Simulation summary

formula & space group & case & method & volume per atom [A^3/atom] & lab value \\
\hline
orthorhombic ZrTaSiGe & No. 25 & at a pressure of 8 GPa & MS2 & 16 & - \\
monoclinic NbTi3O8 & No. 10 & - & vdW-DF-cx & 11 & - \\
trigonal CdGe2I6 & No. 164 & - & DFT-LDA & 34 & - \\
tetragonal Zr10CrSb5 & No. 97 & under uniaxial strain of +2% in the [110] direction & PET-OMAD-S (machine-learned potential) & 21 & - \\
trigonal SrGeCO & No. 156 & - & r²SCAN & 19 & - \\
Zr8N5 & P-4m2 & - & r²SCAN & 15 & - \\
orthorhombic Hf3SiO8 & No. 25 & - & GGA-PBEsol & 11 & - \\
hexagonal ZnIn2SnO6 & No. 187 & - & MACE-MPA-0 (machine-learned potential) & 13 & - \\
β-quartz SiO2 & - & under uniaxial strain of -1.5% in the [0001] direction & DFT-LDA & 13 & unstrained SiO2 (P6222): volume 13.23 Å³/atom (diffraction) \\
KCuH2O2 & C2 & at 10 GPa & PW91 & 10 & - \\
perovskite MgCNi3 & - & (001) plane strained biaxially by -2.4% & SevenNet-0 (machine-learned potential) & 11 & - \\
SiSn & F-43m & - & GFN1-xTB (tight binding) & 27 & - \\
zinc-blende CdSe & F-43m & - & r²SCAN & 29 & CdSe (P63mc): volume 28.05 Å³/atom (diffraction) \\
trigonal TaSi5C6 & No. 156 & (0001) plane strained biaxially by +3% & GGA-PBE & 12 & - \\
tetragonal Ba3HfNb2O9 & No. 123 & - & GGA-PBE & 14 & - \\
orthorhombic NaLiTe & No. 62 & - & PET-OMat-S (machine-learned potential) & 25 & volume 25.07 Å³/atom (diffraction) \\
trigonal CuZnO2 & No. 156 & - & MACE-MPA-0 (machine-learned potential) & 12 & - \\
WNbS3Se & Cm & - & GFN1-xTB (tight binding) & 17 & - \\
triclinic ordered Ga0.75Al0.25Sb & No. 1 & Cm-ordered, unlike-pair fraction 42% & PET-OMat-S (machine-learned potential) & 30 & - \\
tetragonal SrGeTi2O6 & No. 99 & - & GGA-PBEsol & 13 & - \\
tetragonal NdPd2As2 & No. 139 & - & PET-OMat-S (machine-learned potential) & 19 & - \\
trigonal WTi3CN3 & No. 156 & - & CHGNet 0.3.0 (machine-learned potential) & 10 & - \\
cubic ordered Si0.875Ge0.125 & No. 215 & - & r²SCAN & 20 & - \\
rhombohedral ErTaC2 & No. 166 & - & SevenNet-0 (machine-learned potential) & 13 & - \\
rutile NbO2 & No. 136 & - & PET-OMAD-S (machine-learned potential) & 12 & NbO2 (I41/a): volume 11.59 Å³/atom (diffraction) \\
trigonal ordered ZnS0.625Se0.375 & No. 156 & - & PET-MAD-S 1.6 (machine-learned potential) & 21 & - \\
SnZnO2 & P3m1 & - & vdW-DF-C09 & 15 & - \\
orthorhombic Ta3CN2 & No. 38 & under uniaxial strain of +1.5% in the [010] direction & GGA-PBE & 12 & - \\
AuScSe2 & P3m1 & - & PET-MAD-S 1.6 (machine-learned potential) & 26 & - \\
GeSi5N8 & Pm & -1.2% biaxial strain in the (010) plane & GGA-PBEsol & 11 & - \\
hexagonal TaReSe4 & No. 187 & at a pressure of 1 GPa & PBE+D3(BJ) & 20 & - \\
cubic TiGe & No. 216 & - & r2SCAN+rVV10 & 24 & - \\